First-principles data

In the lab, InSe (R3m) shows a formation enthalpy of -118 kJ/mol (at 298 K). r2SCAN+D3 gives γ-InSe (space group R3m) a formation energy from the elements of -0.7 eV per atom.

r²SCAN predicts that Ni2TaAl (space group Fm-3m) has a cell volume per atom of 13 Å³/atom.